{"formula": "Bi2In2S5O", "sg": "P1", "xc": "DFT-PBEsol", "longitudinal sound velocity vl (polycrystalline) [km s⁻¹]": 3.779, "polycrystalline shear wave velocity [km s⁻¹]": 1.778, "θD from elastic constants [K]": 209.8}
{"formula": "AgHfZn2", "sg": "#225", "xc": "PET-OMat-S (machine-learned potential)", "longitudinal sound velocity vl (polycrystalline) [km s⁻¹]": 3.894, "polycrystalline shear wave velocity [km s⁻¹]": 1.921, "θD from elastic constants [K]": 250.6}
{"formula": "CrMo", "sg": "#227", "xc": "DFT (r2SCAN)", "longitudinal sound velocity vl (polycrystalline) [km s⁻¹]": 6.904, "polycrystalline shear wave velocity [km s⁻¹]": 3.686, "θD from elastic constants [K]": 513.9}
{"formula": "Au4BaCa2SrZn4", "sg": "#12", "xc": "DFT (r2SCAN)", "longitudinal sound velocity vl (polycrystalline) [km s⁻¹]": 3.021, "polycrystalline shear wave velocity [km s⁻¹]": 1.331, "θD from elastic constants [K]": 155.1}
{"formula": "Ag2Pd2Sc", "sg": "#12", "xc": "DFT-PBEsol", "longitudinal sound velocity vl (polycrystalline) [km s⁻¹]": 4.512, "polycrystalline shear wave velocity [km s⁻¹]": 2.132, "θD from elastic constants [K]": 281.9}
{"formula": "Hf3NbSn2", "sg": "#38", "xc": "DFT-PBEsol", "remark": "doubtful: it relaxed to a cell whose proportions differ from the given one's by over 8%", "longitudinal sound velocity vl (polycrystalline) [km s⁻¹]": 4.088, "polycrystalline shear wave velocity [km s⁻¹]": 2.045, "θD from elastic constants [K]": 249.7}
{"formula": "GaMn2Si", "sg": "#123", "xc": "DFT-PBEsol", "longitudinal sound velocity vl (polycrystalline) [km s⁻¹]": 6.007, "polycrystalline shear wave velocity [km s⁻¹]": 3.028, "θD from elastic constants [K]": 442.6}
{"formula": "Al4As4InSb", "sg": "#44", "xc": "DFT-PBEsol", "longitudinal sound velocity vl (polycrystalline) [km s⁻¹]": 5.069, "polycrystalline shear wave velocity [km s⁻¹]": 2.821, "θD from elastic constants [K]": 319.8}
{"formula": "FeRhCo4", "sg": "Amm2", "xc": "DFT-PBEsol", "longitudinal sound velocity vl (polycrystalline) [km s⁻¹]": 5.877, "polycrystalline shear wave velocity [km s⁻¹]": 3.110, "θD from elastic constants [K]": 462.9}
{"formula": "TiMo2V", "sg": "F-43m", "xc": "MACE-MPA-0 (machine-learned potential)", "longitudinal sound velocity vl (polycrystalline) [km s⁻¹]": 5.656, "polycrystalline shear wave velocity [km s⁻¹]": 2.396, "θD from elastic constants [K]": 324.6}
{"formula": "Al3GeNi4", "sg": "#229", "xc": "hybrid DFT (HSE06)", "longitudinal sound velocity vl (polycrystalline) [km s⁻¹]": 6.327, "polycrystalline shear wave velocity [km s⁻¹]": 3.280, "θD from elastic constants [K]": 480.2}
{"formula": "La2S3Se", "sg": "#44", "xc": "DFT-PBEsol", "longitudinal sound velocity vl (polycrystalline) [km s⁻¹]": 4.045, "polycrystalline shear wave velocity [km s⁻¹]": 2.006, "θD from elastic constants [K]": 226.3}
{"formula": "Cr2InS3Sc6", "sg": "#12", "xc": "DFT-PBEsol", "remark": "not the ground state", "longitudinal sound velocity vl (polycrystalline) [km s⁻¹]": 5.464, "polycrystalline shear wave velocity [km s⁻¹]": 3.097, "θD from elastic constants [K]": 382.3}
{"formula": "AlGeMo6", "sg": "#200", "xc": "DFT-PBEsol", "longitudinal sound velocity vl (polycrystalline) [km s⁻¹]": 6.696, "polycrystalline shear wave velocity [km s⁻¹]": 3.728, "θD from elastic constants [K]": 503.1}
{"formula": "B20 NiSi", "sg": "P213", "xc": "PET-OMAD-S (machine-learned potential)", "longitudinal sound velocity vl (polycrystalline) [km s⁻¹]": 6.051, "polycrystalline shear wave velocity [km s⁻¹]": 2.507, "θD from elastic constants [K]": 377.9, "expt.": "NiSi (Pnma): Debye temperature 497 K (single crystal, calorimetric, T^3 term of the low-temperature specific heat)"}
{"formula": "Ge5SiSn6", "sg": "#8", "xc": "hybrid DFT (HSE06)", "longitudinal sound velocity vl (polycrystalline) [km s⁻¹]": 4.454, "polycrystalline shear wave velocity [km s⁻¹]": 2.672, "θD from elastic constants [K]": 288.7}